Computed values

Q: What does HSE06@PBE give for tetragonal γ-LiAlO2?
A: The calculated bandgap is 6.44 eV.

Q: What does PBE give for CaNi2As2 (I4/mmm) (lattice parameters set to EuNi2As2 values)?
A: The calculated bandgap is 0.00 eV.
As measured, unstrained CaNi2As2 (I4/mmm) has a band gap of 0 eV (a metal, no gap).

Task: estimate the PBE0 result for BiScO3 (P3m1).
Answer: calculated bandgap 2.93 eV

Q: What does LDA give for YSc4N5 (Immm)?
A: The calculated bandgap is 0.00 eV.

Q: What does PW91 give for InAlO3 (R3c) (ε_[1-100] = +1%, uniaxial)?
A: The calculated bandgap is 2.50 eV.

Q: What does HSE06@PBE give for Ge2SeS (Pmc21) (+2.4% biaxial strain in the (001) plane)?
A: The calculated bandgap is 1.78 eV.
Measurements on unstrained Ge2SeS (alloy, Pnma) find a band gap of 1.38 eV (polarised absorption and photoreflectance).

Task: estimate the PBE result for Zr4CP4 (I4/mmm) (lattice parameters set to Zr4CAs4 values).
Answer: calculated bandgap 0.00 eV

Task: estimate the r2SCAN0 result for In2GaAlAs4 (Pmm2).
Answer: calculated bandgap 1.75 eV

Task: estimate the PBEsol result for Ba2TiSnO6 (Fm-3m) (at 4 GPa).
Answer: calculated bandgap 3.15 eV

Q: What does PBE give for Sr2PtO2S2 (Imm2) (ε_[001] = -0.5%, uniaxial)?
A: The calculated bandgap is 0.00 eV.

Task: estimate the PBEsol0 result for Sr3ZrTi2O9 (P4/mmm).
Answer: calculated bandgap 3.96 eV

Q: What does HSEsol give for Cr4OS3Cl4 (Pmm2)?
A: The calculated bandgap is 1.39 eV.

Task: estimate the PBE result for ZrWC2 (P-6m2) (+2% biaxial strain in the (0001) plane).
Answer: calculated bandgap 0.00 eV

Q: What does PBE give for MnFePtNi (Pmmm) (-1.5% (010) biaxial strain) (remark: not the ground state)?
A: The calculated bandgap is 0.00 eV.

Q: What does HSE06 give for vacancy-ordered double perovskite Cs2TeI6?
A: The calculated bandgap is 1.81 eV.
When it is measured, the band gap is 1.5 eV (powder, 300 K, UV-vis absorption).

Task: estimate the r²SCAN result for ordered Hf0.25Zr0.75O2 (C2/m).
Answer: calculated bandgap 4.13 eV

Q: What does HSE06@PBE give for ZrSi3O8 (P3) (pressure: 1.5 GPa)?
A: The calculated bandgap is 6.92 eV.

Task: estimate the HSE06@PBE result for high quartz (SiO2) (pressure: 6 GPa).
Answer: calculated bandgap 7.60 eV
Experiment gives SiO2 (amorphous, fused silica) at ambient pressure a band gap of 8.9 eV.

Task: estimate the LDA result for CaMgB8 (Pmn21) (-1.5% biaxial strain parallel to (001), zero out-of-plane strain) (remark: doubtful: the gap is so narrow that the bands may be crossed or inverted).
Answer: calculated bandgap 0.07 eV

Task: estimate the r²SCAN result for rutile SnO2 (P42/mnm) (ε_[001] = -1%, uniaxial).
Answer: calculated bandgap 1.66 eV
Measurements on unstrained SnO2 (rutile, P42/mnm) find a band gap of 3.7 eV.

Q: What does PBEsol give for Ga2Al2PAs3 (Cm)?
A: The calculated bandgap is 1.00 eV.

Task: estimate the r2SCANh result for ordered PbS0.5Se0.5 (R-3m).
Answer: calculated bandgap 1.12 eV
When PbS0.5Se0.5 (alloy, Fm-3m) is measured, the band gap is 0.33 eV (300 K).

Task: estimate the PBE result for a two-dimensional crystal of InAl2GaSe6 (+3.6% equibiaxial in-plane strain).
Answer: calculated bandgap 0.60 eV

Q: What does LAK give for TaWMoRu (F-43m) (+2% biaxial strain in the (001) plane)?
A: The calculated bandgap is 0.00 eV.